{"formula": "Cd3Hg2S5", "sg": "Imm2", "case": "-0.75% biaxial strain in the (001) plane", "xc": "PBEsol", "computed VBM–CBM gap [eV]": 0.26}
{"formula": "BaAgN", "sg": "C2/c", "case": "+2.4% uniaxial strain along [010]", "xc": "HSE06", "computed E_g^dir [eV]": 1.259}
{"formula": "Ag2UF6", "sg": "P-62m", "xc": "PBEsol+U", "total magnetic moment per atom [μB per atom]": 0.22}
{"formula": "delafossite LaCuO2", "sg": "R-3m", "case": "-0.8% biaxial strain in the (10-10) plane", "xc": "PBEsol+D3(BJ)-ATM", "E_strained − E_unstrained [meV atom⁻¹]": 1.424, "average of the two in-plane principal stresses (tension taken as positive) [GPa]": -1.638}
{"formula": "WIrCu4", "sg": "F-43m", "xc": "PET-OMAD-S (machine-learned potential)", "longitudinal wave speed c_L in a polycrystal [km s⁻¹]": 5.039, "transverse elastic wave velocity in the polycrystal [km s⁻¹]": 2.576, "θ_D^el [K]": 374.0}
{"formula": "Fe6Co2PdNi", "sg": "P4mm", "xc": "PBEsol", "near-Fermi-level density of states (DOS, window half-width ≈ 0.2 eV) [states/eV per atom]": 0.836, "DOS spin polarization near E_F [%]": -50.49, "maximum local spin moment [μB]": 2.937}
{"formula": "SrCrO2", "sg": "P4/mmm", "case": "+2% biaxial strain in the (100) plane, other dimensions held", "xc": "PBEsol+DMFT", "highest long-lived on-site d-electron moment in the paramagnetic (PM) phase [μB]": 3.834, "largest instantaneous d-shell magnetic moment [μB]": 3.905}
{"formula": "Zr2Ti2C3", "sg": "C2/m", "case": "+4.5% shear strain between [001] and [010]", "xc": "r2SCAN", "near-Fermi-level density of states (DOS, window half-width ≈ 0.2 eV) [states/eV per atom]": 0.392, "E_strained − E_unstrained [meV atom⁻¹]": 12.89, "shear stress τ [GPa]": 6.809}
{"formula": "In2S2Te", "sg": "R3m", "case": "-0.75% uniaxial strain along [0001]", "xc": "r2SCAN+D3(BJ)", "V/N [Å^3/atom]": 25.1}
{"formula": "ZnTiF6", "sg": "Fm-3m", "case": "at 4 GPa", "xc": "AM05", "computed VBM–CBM gap [eV]": 4.67}
{"formula": "Pb2SnSTe2", "sg": "I4/mmm", "xc": "SevenNet-0 (machine-learned potential)", "compression modulus [GPa]": 36}
{"formula": "Sr2AlNbO6", "sg": "Fm-3m", "case": "+0.75% biaxial strain in the (111) plane", "xc": "HISS", "V/N [Å^3/atom]": 11.7}
{"formula": "L12 HfIr3", "xc": "PET-OMat-S (machine-learned potential)", "V/N [Å^3/atom]": 15.6, "experiment": "volume = 15.23 Å³/atom (diffraction)"}
{"formula": "C4H3Cl2NS", "sg": "P21/c", "xc": "PET-OMAD-S+D3(BJ) (machine-learned potential)", "V/N [Å^3/atom]": 13.5, "experiment": "volume = 15.05 Å³/atom (293 K, diffraction)"}
{"formula": "Sn2BiTeSe3", "sg": "C2", "xc": "vdW-DF-C09", "remark": "doubtful: it includes the strain energy of another functional's geometry", "ΔE_f [eV atom⁻¹]": -0.32}
{"formula": "CO2", "sg": "P42/mnm", "xc": "v2-sregTM", "electron band mass [mₑ]": 0.71}
{"formula": "ScAl3C3", "sg": "P63/mmc", "xc": "HSE12s", "computed E_g^dir [eV]": 2.389, "hole effective mass (harmonic mean over directions) [mₑ]": 0.328}
{"formula": "MoPd4", "sg": "R-3m", "xc": "EAM (force field)", "Voigt–Reuss–Hill shear modulus [GPa]": 35.51, "Young's modulus (Voigt–Reuss–Hill average) [GPa]": 98.86, "elastic modulus C11 [GPa]": 214.2, "elastic modulus C12 [GPa]": 124.2, "elastic modulus C13 [GPa]": 112.6, "elastic modulus C33 [GPa]": 244.3}
{"formula": "MgRuIrSn", "sg": "F-43m", "xc": "PBEsol", "V/N [Å^3/atom]": 15.4}
{"formula": "Ni3Cu7", "sg": "C2/m", "xc": "PET-OMat-S (machine-learned potential)", "ΔE_f [eV atom⁻¹]": 0.01}
{"formula": "Nb6CuAsP", "sg": "P-6", "case": "+2.4% biaxial strain in the (0001) plane", "xc": "r2SCAN", "V/N [Å^3/atom]": 16.9}
{"formula": "Cs2InCl5", "sg": "P4/mmm", "case": "+1% uniaxial strain along [100]", "xc": "HSE06", "remark": "doubtful", "hole effective mass (harmonic mean over directions) [mₑ]": 1.941}
{"formula": "BaSn2Te3", "sg": "P-3m1", "xc": "SCAN", "computed VBM–CBM gap [eV]": 0.72}
{"formula": "Sr2AuAsO6", "sg": "C2/m", "case": "-0.75% biaxial strain in the (010) plane", "xc": "PBEsol", "V/N [Å^3/atom]": 13.0}
{"formula": "Y5ScSb6", "sg": "C2/m", "case": "-1.5% biaxial strain in the (001) plane", "xc": "PBEsol", "near-Fermi-level density of states (DOS, window half-width ≈ 0.4 eV) [states/eV per atom]": 0.179, "E_strained − E_unstrained [meV atom⁻¹]": 3.579, "average of the two in-plane principal stresses (tension taken as positive) [GPa]": -1.412}
{"formula": "AgAu2Pb", "sg": "Cmc21", "case": "-2.25% biaxial strain in the (100) plane", "xc": "HSE06", "V/N [Å^3/atom]": 21.0}
{"formula": "CaSnI4", "sg": "C2/m", "xc": "LDA", "computed E_g^dir [eV]": 2.063}
{"formula": "PbMgSeTe", "sg": "Pmn21", "xc": "SCAN", "V/N [Å^3/atom]": 30.9}
{"formula": "Mg2HgZnSeTe3", "sg": "Pm", "xc": "PBEsol", "V/N [Å^3/atom]": 30.5}
{"formula": "MgBeCd4S6", "sg": "Cm", "xc": "PET-MAD-S 1.6 (machine-learned potential)", "ΔE_f [eV atom⁻¹]": -1.03}
{"formula": "Cu2SiTe3", "sg": "Cm", "case": "Imm2 order", "xc": "LDA", "remark": "doubtful: it includes the strain energy of another functional's geometry", "relative energy vs. Cc ordering [meV atom⁻¹]": 0.683}
{"formula": "LaAgF4", "sg": "P4/mmm", "xc": "r2SCAN", "compression modulus [GPa]": 74}